First-principles data

crystal & symmetry & system & experimental value & theory & remark & result \\
\hline
Hf2ZrS6 & - & 2D sheet, +2% biaxial strain in its plane & - & HSE06@PBE & - & ionization energy 7.02 eV \\
TiW2NbO8 & Pmmm & +1% uniaxial strain along [010] & - & r²SCAN & - & DOS within ~0.4 eV of EF 0.465 states/eV per atom; E_strain 1.552 meV per atom; axial stress under uniaxial loading (tensile positive) 4.867 GPa \\
trigonal YLuGaN3 & P3m1, #156 & - & - & PET-OMAD-S (machine-learned potential) & - & B0 179 GPa \\
B2 NiAl & Pm-3m & -2% uniaxial strain along [111] & unstrained NiAl (Pm-3m): volume = 11.96 Å³/atom (diffraction) & LDA & - & average volume per atom 11.2 A^3/atom \\
tetragonal ZrO2 & P4_2/nmc, #137 & -2.4% biaxial strain in the (001) plane & - & CHGNet 0.3.0 (machine-learned potential) & - & lowest ω_opt(Γ) (< 0 if imaginary) 117.2 cm^-1 \\
orthorhombic NbNi3 & Pmmn, #59 & - & - & vdW-DF-cx & - & DOS within ~0.2 eV of EF 0.662 states/eV per atom \\
monoclinic CdHfSi2O7 & C2, #5 & - & - & MACE-MPA-0 (machine-learned potential) & - & Hill-averaged shear modulus GH 55.55 GPa; VRH-averaged elastic modulus E 147.6 GPa \\
SrTl & Pm-3m & -1.2% biaxial strain in the (001) plane & - & GGA-PBEsol & - & D_calc 7.552 g/cm3; avg. NN distance rNN 3.468 angstrom; minimum first-shell distance around Tl 3.468 angstrom; maximum first-shell bond length around thallium 3.468 angstrom; lattice strain Δd/d0 of the (001) planes 0.943 % \\
trigonal Ru3Co6Cu5 & P3m1, #156 & +0.5% uniaxial strain along [0001] & - & GGA-PBEsol & - & lattice constant a 2.553 angstrom; lattice constant c 28.63 angstrom; D_calc 10.02 g/cm3; avg. NN distance rNN 2.485 angstrom; minimum first-shell distance around Co 2.409 angstrom; maximum first-shell bond length around cobalt 2.553 angstrom \\
trigonal MgZn5O6 & P3m1, #156 & - & - & CHGNet 0.3.0+D3(BJ) (machine-learned potential) & - & average volume per atom 12.1 A^3/atom \\
TlHg3O2 & Pmma & - & - & GGA-PBE & - & D_calc 8.298 g/cm3; avg. NN distance rNN 2.282 angstrom; lattice constant a 8.076 angstrom; length of lattice vector b 6.437 angstrom; lattice constant c 6.453 angstrom; mean distance between the thallium site and the 2 closest atoms 2.156 angstrom \\
orthorhombic Co2CTe & Pmn2_1, #31 & - & - & PET-OMat-S (machine-learned potential) & - & lowest ω_opt(Γ) (< 0 if imaginary) 97.10 cm^-1 \\
trigonal PbZnSSe & P3m1, #156 & +1.5% uniaxial strain along [0001] & - & rev-vdW-DF2 & - & lattice constant a 3.927 angstrom; lattice constant c 7.431 angstrom; D_calc 6.418 g/cm3; avg. NN distance rNN 2.599 angstrom; minimum first-shell distance around Se 2.836 angstrom; maximum first-shell bond length around selenium 3.212 angstrom \\
hexagonal ordered K0.5Li0.5Te & P6_3/mmc, #194 & at 2 GPa & - & PBE+D4 & - & lowest ω_opt(Γ) (< 0 if imaginary) -44.68 cm^-1 \\
TiSiO4 & F-43m & - & - & PBEsol+U & doubtful & harmonic mean of the directional hole effective masses 1.651 m_0 \\
hexagonal Y2ScAlO6 & P-6m2, #187 & at 6 GPa & - & HSE06 & - & calculated energy gap 4.95 eV \\